First-principles data

compound	space group	case	functional	result	observed
δ-AuSn	P63/mmc	-	LDA	cell volume per atom 22 A^3/atom	volume 22.35 Å³/atom (diffraction)
ZrSc₂Pt₃Pd₃In₃	Imm2	-	PBEsol	bulk elastic modulus 155 GPa	-
KInSe2	P-3m1	-	rev-vdW-DF2	bulk elastic modulus 37 GPa	-
C54 TiGe2	Fddd	+2% biaxial strain in the (100) plane, other dimensions held	r2SCAN+D3(BJ)-ATM	density of electronic states g(E) within roughly 0.2 eV on either side of the Fermi level 0.359 states/eV per atom; E_strain 12.59 meV/atom; direction-averaged in-plane stress σip (positive for tension) 6.076 GPa	-
BaPdO3	P63/mmc	-	vdW-DF-C09	formation energy from the elements -1.9 eV per atom	-
Mo₆GaGe	Pm3̄	-	r2SCAN	cell volume per atom 15 A^3/atom	-
BaLaCuO₄	I4mm	(001) biaxial strain, ε = +3%	PBEsol	cell volume per atom 14 A^3/atom	-
Zr2VB4	Immm	on the lattice of Ta2VB4	PBEsol	lowest Γ-point phonon frequency excluding acoustic modes (imaginary reported as negative) 202.5 1/cm	-